DFT results

Formula & Symmetry & Case & Method & Remark & Result & experiment \\
\hline
tetragonal Cu5Ni4Pt & P4/mmm, no. 123 & - & r2SCAN meta-GGA & - & largest on-site spin moment 0.367 μB & - \\
BiFeSbTe4 & - & two-dimensional crystal & HSEsol & - & largest on-site spin moment 3.457 μB & - \\
orthorhombic Ga4MnSrO8 & Imm2, no. 44 & - & PBE+U & - & largest on-site spin moment 4.660 μB & - \\
orthorhombic SnZn5LaEu & Cmcm, no. 63 & - & PBE+U & - & largest on-site spin moment 6.740 μB & - \\
BiMnSbSe4 & - & two-dimensional crystal & WC & - & largest on-site spin moment 4.214 μB & - \\
orthorhombic VCuLiO4 & Imma, no. 74 & - & DFT-LDA & doubtful: the cell isn't fully relaxed & largest on-site spin moment 0.000 μB & ordered moment 0.31 μB (orthorhombically distorted inverse spinel, single crystal, for Cu, elastic neutron diffraction) \\
monoclinic NiW2P3 & C2/m, no. 12 & - & DFT (PBE) & - & largest on-site spin moment 0.000 μB & - \\
orthorhombic MoCr2O6 & Aea2, no. 41 & - & PBE+U & - & largest on-site spin moment 2.960 μB & - \\
orthorhombic AgMn5F12 & Cmmm, no. 65 & - & PBE+U & - & largest on-site spin moment 4.680 μB & - \\
Na2CoTi3O8 & R3 & - & r2SCAN meta-GGA & - & largest on-site spin moment 2.620 μB & - \\
Ba2CoWS6 & Fm-3m & at 8 GPa & AM05 & - & largest on-site spin moment 0.625 μB & - \\
cubic NiRbF3 & Pm-3m, no. 221 & - & DFT-LDA & - & largest on-site spin moment 1.378 μB & - \\
tetragonal CoFe2B & I-4, no. 82 & - & DFT (PBE) & - & largest on-site spin moment 2.270 μB & - \\
spinel Mn2ZnO4 & - & uniaxial strain ∥ [001]: +2.4%, transverse dimensions constant & DFT (PBEsol) & not the ground state & largest on-site spin moment 3.620 μB; E_strain 2.794 meV per atom; uniaxial stress (tension positive) 3.786 GPa & - \\
tetragonal Mn2Ba2OSe2F2 & I4/mmm, no. 139 & magnetic ordering: ferromagnetic & PBE+U & - & largest on-site spin moment 4.318 μB & - \\
Co2GeWO7 & Cm & on the lattice of Co2SnWO7 & DFT (PBEsol) & - & largest on-site spin moment 2.504 μB & - \\
monoclinic Co17Y2C & C2/m, no. 12 & - & DFT (PBE) & - & largest on-site spin moment 1.660 μB & - \\
tetragonal VNbO4 & I41md, no. 109 & - & r2SCAN meta-GGA & - & largest on-site spin moment 1.719 μB & - \\
Sr2CrAl3O8 & P21 & - & PBE+U & - & largest on-site spin moment 2.850 μB & - \\
monoclinic MnPS3 & C2/m, no. 12 & [010] axis strained uniaxially by +1.5% & rev-vdW-DF2 & - & largest on-site spin moment 4.164 μB; E_strain 1.077 meV per atom; uniaxial stress (tension positive) 1.255 GPa & unstrained MnPS3 (C2/m): ordered moment 4.43 μB (for Mn, by neutron diffraction) \\
hexagonal VMoS2Se2 & P-6m2, no. 187 & (0001) biaxial strain, ε = -1.2% & SCAN & - & largest on-site spin moment 1.069 μB & - \\
monoclinic Ba2H6CoO6 & P21/c, no. 14 & - & r2SCAN meta-GGA & - & largest on-site spin moment 2.528 μB & - \\
ReNa2Cl6 & R-3 & - & HSE06@PBE & not the ground state & largest on-site spin moment 2.216 μB & - \\
T-phase FeBiO3 & - & - & LDA+U & - & largest on-site spin moment 3.978 μB & FeBiO3 (R3c): ordered moment 3.75 μB (for Fe) \\
rhombohedral FeTiSr3O6 & R-3c, no. 167 & - & PBE+U & - & largest on-site spin moment 3.740 μB & - \\
monoclinic ZnFeCdF6 & Cc, no. 9 & - & PBE+U & - & largest on-site spin moment 3.780 μB & - \\
rhombohedral Ni2BaSb2O8 & R3, no. 146 & - & PW91 & - & largest on-site spin moment 1.485 μB & - \\
tetragonal MnCdSe2 & I41/amd, no. 141 & - & DFT (PBE) & - & largest on-site spin moment 4.261 μB & - \\
VSSe & - & two-dimensional crystal, +1% equibiaxial in-plane strain & PW91 & - & largest on-site spin moment 0.907 μB & - \\
tetragonal NbMnBa2O6 & I4/mmm, no. 139 & - & PBE+U & - & largest on-site spin moment 3.810 μB & - \\
Sr2LuNi3O8 & P4/mmm & - & r2SCAN meta-GGA & - & largest on-site spin moment 1.100 μB & - \\
orthorhombic InCuF4 & Cmmm, no. 65 & strained +5.4% in shear between [010] and [100] & DFT (PBE) & - & largest on-site spin moment 0.147 μB; E_strain 0.818 meV per atom; tangential stress 0.329 GPa & - \\